Calculated properties

Crystal, Space group, System, measured, Method, Remark, Result
WTi3C4, R-3m, "(11-20) surface, 7.7 Å film", -, MACE-MPA-0 (machine-learned potential), -, surface energy 3.13 J/m²
Au, Im-3m, -, -, WC, doubtful, density of states within about 0.2 eV of the Fermi level 0.281 states/eV per atom
Sr4Ti2TaNbO12, I4/mmm, -, -, PBE, doubtful: it includes the strain energy of another functional's geometry, formation energy -3.23 eV per atom
Sc4Al3N7, R-3m, -, -, PET-OMat-S (machine-learned potential), -, formation energy -1.59 eV per atom
Cs2AgAuO2, Fmmm, -, -, PBE+D3(BJ), doubtful, hole mass (harmonic mean over directions) 3.314 m_e
SrZn₂Si₂(010) surface, #44, 4.4 Å thick, -, PBE, doubtful, density of states within about 0.2 eV of the Fermi level 0.565 states/eV per atom
gamma-TiAl, P4/mmm, -, "formation enthalpy -72.7 kJ/mol, or -0.377 eV per atom", PBE, -, formation energy -0.41 eV per atom
ordered ZnS₀.₈Se₀.₂, #160, -, -, Stillinger-Weber (force field), -, lowest optical phonon at the zone centre (negative if imaginary) 46.83 cm⁻¹
PbFCl-type CaFCl, -, "neutral calcium-site vacancy, simulation box of 48 atoms", -, LDA, -, net spin moment of the cell 1.998 μB; largest spin moment on one atom 0.205 μB
Mn2NiZn, P4/mmm, "(110) surface, 6.2 Å film", -, PBE, -, mean distance to the nearest neighbour 2.509 Å; distance between the film's outermost nuclei 4.251 Å; shortest distance between two atoms 2.407 Å
W2SeTe3, C2/m, -, -, LDA, -, hole mass (harmonic mean over directions) 1.466 m_e
MnCrFe8B4Si2, I4/m, -, -, PBEsol, -, density 7.106 g/cm³; mean distance to the nearest neighbour 2.091 Å; lattice constant a 5.497 Å; lattice constant c 10.10 Å; mean distance from Mn to its 4 nearest neighbours 2.183 Å; mean distance from Cr to its 4 nearest neighbours 2.194 Å